{"compound": "CuPt-ordered Ga2AsSb", "method": "PET-OMat-S (machine-learned potential)", "mean atomic volume [A^3/atom]": 26.9}
{"compound": "orthorhombic ZrTaSiPt", "space_group": "Pmmm, #47", "system": "at 12 GPa", "method": "DFT (PBE)", "mean atomic volume [A^3/atom]": 16.1}
{"compound": "tetragonal strontium aluminum zirconium oxide (SrAl2ZrO6)", "space_group": "P4/mmm, #123", "method": "r2SCAN+rVV10", "mean atomic volume [A^3/atom]": 9.9}
{"compound": "monoclinic intermetallic WCr7", "space_group": "P2/m, #10", "method": "DFT (PBEsol)", "mean atomic volume [A^3/atom]": 11.8}
{"compound": "monoclinic Ga5AlN5P", "space_group": "Cm, #8", "system": "+0.5% uniaxial strain along [010]", "method": "PET-OMat-S (machine-learned potential)", "mean atomic volume [A^3/atom]": 12.9}
{"compound": "tetragonal rubidium lanthanum tin oxide (RbLaSn2O6)", "space_group": "P4/mmm, #123", "system": "+0.75% biaxial strain in the (100) plane", "method": "DFT (PBEsol)", "mean atomic volume [A^3/atom]": 13.7}
{"compound": "SnBi2Te4", "space_group": "I-4m2", "system": "-1% uniaxial strain along [001]", "method": "rev-vdW-DF2", "mean atomic volume [A^3/atom]": 36.3}
{"compound": "orthorhombic zirconium tantalum silicide (ZrTaSi)", "space_group": "Ima2, #46", "method": "MACE-MPA-0 (machine-learned potential)", "mean atomic volume [A^3/atom]": 17.7}
{"compound": "pre-perovskite PbTiO3", "space_group": "I4/m, #87", "system": "+1% uniaxial strain along [110]", "method": "DFT (PBE)", "mean atomic volume [A^3/atom]": 15.4, "experiment": "unstrained PbTiO3 (I4/m): volume = 14.65 Å³/atom (293 K, diffraction)"}
{"compound": "tetragonal WSiAs", "space_group": "P4/nmm, #129", "method": "DFT (PBE)", "mean atomic volume [A^3/atom]": 15.7}
{"compound": "Li2FeCoP2", "space_group": "P-4m2", "system": "+0.5% biaxial strain in the (001) plane", "method": "DFT (PBE)", "mean atomic volume [A^3/atom]": 13.2}
{"compound": "trigonal Sn2PtS5Se", "space_group": "P3m1, #156", "method": "PBE+D3(BJ)", "mean atomic volume [A^3/atom]": 21.2}
{"compound": "ilmenite-type NiMnO3", "space_group": "R-3, #148", "method": "SevenNet-l3i5 (machine-learned potential)", "mean atomic volume [A^3/atom]": 9.9}
{"compound": "monoclinic lutetium niobium oxide (LuNbO4)", "space_group": "P2/c, #13", "system": "-0.75% biaxial strain in the (001) plane", "method": "MACE-MPA-0+D3(BJ) (machine-learned potential)", "mean atomic volume [A^3/atom]": 11.7}
{"compound": "rock-salt LiBr", "system": "at 1.5 GPa", "method": "DFT (PBE)", "mean atomic volume [A^3/atom]": 20.0, "experiment": "LiBr (Fm-3m) at ambient pressure: volume = 20.81 Å³/atom (diffraction)"}
{"compound": "cubic perovskite PbZrO3", "method": "DFT (PBE)", "mean atomic volume [A^3/atom]": 14.7, "experiment": "PbZrO3 (Pbam): volume = 14.25 Å³/atom (300 K, diffraction)"}